Formula & Symmetry & Case & Functional & Remark & Result & lab value \\
\hline
Fr$_4$K$_2$I$_3$Cl$_3$ & P$\bar{3}$m1, trigonal & - & PBEsol & - & bulk modulus 12 GPa & - \\
(101)-oriented Ti$_4$CuGa$_5$ surface & P4/m, tetragonal & 13.1 Å film & PET-OMAD-S (machine-learned potential) & - & surface energy 2.07 J/m2 & - \\
ZrSnTe4 & Imma & - & r2SCAN+SOC & - & density of states within about 0.4 eV of the Fermi level 0.421 states/eV per atom & - \\
BaLa2MnS5 & I4/mcm & - & AM05+U & not the ground state & largest spin moment on one atom 4.338 μB & ordered moment = 4.21 μB (for Mn, 7 K, powder neutron diffraction) \\
Zn3Cd3S4Se2 & P1 & - & mTASK & - & hole mass (harmonic mean over directions) 0.464 m_e & - \\
(001)-oriented LaSn surface & Cmcm, orthorhombic & 11.0 Å film & PBEsol & - & density of states within about 0.2 eV of the Fermi level 0.908 states/eV per atom & - \\
CaB$_2$NbO$_6$ & R$\bar{3}$, rhombohedral & neutral vacancy on the boron sublattice, 40-atom cell & r2SCAN-L & - & density of states within about 0.4 eV of the Fermi level 0.385 states/eV per atom & - \\
WFe$_4$Zn & F$\bar{4}$3m, cubic & neutral vacancy on the zinc sublattice, 24-atom cell & r2SCAN & - & density of states within about 0.4 eV of the Fermi level 0.606 states/eV per atom; spin polarisation near the Fermi level 12.93 %; net spin moment of the cell 29.7 μB; largest spin moment on one atom 2.336 μB & - \\
(001)-oriented Ti$_6$CO$_2$ surface & Pnnm, orthorhombic & 4.4 Å film & HSE06 & doubtful: it includes the strain energy of another functional's geometry & surface energy 2.01 J/m2 & - \\
Sn$_2$PtS$_6$ & R$\bar{3}$, rhombohedral & - & sX-LDA & - & calculated smallest direct gap 2.331 eV; hole mass (harmonic mean over directions) 0.758 m_e & - \\
Zn$_7$S$_4$Te$_3$ & R3m, rhombohedral & substitutional antimony impurity at the tellurium site (site 1 of 3), 1 in 9 & optPBE-vdW & doubtful: it includes the strain energy of another functional's geometry & substitution energy 1.20 eV & - \\
HfNi2B2 & I4/mmm & Ti substituting for Hf, 1 in 5 & r2SCAN & - & density of states within about 0.4 eV of the Fermi level 0.520 states/eV per atom & - \\
CrPdAu2 & P4/mmm & - & r2SCAN & - & net magnetic moment 1.06 μB/atom & - \\
Ti3Ru & Fm-3m & W substituting for Ti (next to 4 Ru and 4 Ti), 1 in 24 & r2SCAN & - & lattice constant a 6.307 Å; mean distance from the doped site to its 8 nearest neighbours 2.708 Å; change in volume per atom -0.306 % & - \\
Fe$_3$ZnAl$_4$ & P4/mmm, tetragonal & neutral aluminum-on-iron antisite (site 1 of 3), 32-atom cell, from the pure elements & BEEF-vdW & doubtful: it includes the strain energy of another functional's geometry & formation energy 1.12 eV & - \\
(10$\bar{1}$0)-oriented stage-1 LiC$_6$ surface & - & 7.5 Å film & r2SCAN & - & surface energy 3.98 J/m2 & - \\
Ca3EuP2Br2 & Pm, #6 & - & MACE-MPA-0 (machine-learned potential) & - & transverse speed of sound in a polycrystal 2.395 km/s; elastic Debye temperature 259.4 K & - \\
NiTa$_2$O$_6$ & P4$_2$/mnm, tetragonal & substitutional germanium impurity at the nickel site, 1 in 4 & PBEsol+DMFT & - & largest lasting moment of a d shell in the paramagnet 1.871 μB; largest instantaneous moment of a d shell 1.911 μB & - \\
Ti$_5$MnPt$_6$ & Immm, orthorhombic & - & r2SCAN & - & density of states within about 0.4 eV of the Fermi level 0.729 states/eV per atom; spin polarisation near the Fermi level 1.36 %; largest spin moment on one atom 4.017 μB & - \\
Ta2Si & I4/mcm & Nb substituting for Si, 1 in 8 & MACE-MPA-0 (machine-learned potential) & - & substitution energy 3.06 eV & - \\
(010)-oriented ScMoB$_2$ surface & Amm2, orthorhombic & 8.1 Å film & HSE06 & doubtful: it includes the strain energy of another functional's geometry & surface energy 3.42 J/m2 & - \\
Hf2AlN & R-3m & neutral Hf vacancy, 28-atom cell & r2SCAN+SOC & - & density of states within about 0.4 eV of the Fermi level 0.307 states/eV per atom & - \\
CsAgO & I4/mmm & - & HSE06 & - & calculated band gap 2.72 eV & - \\
(11$\bar{2}$0)-oriented Y$_3$AuZn$_2$ surface & P$\bar{3}$m1, trigonal & 5.0 Å film & HSE06 & doubtful: it includes the strain energy of another functional's geometry & surface energy 1.13 J/m2 & - \\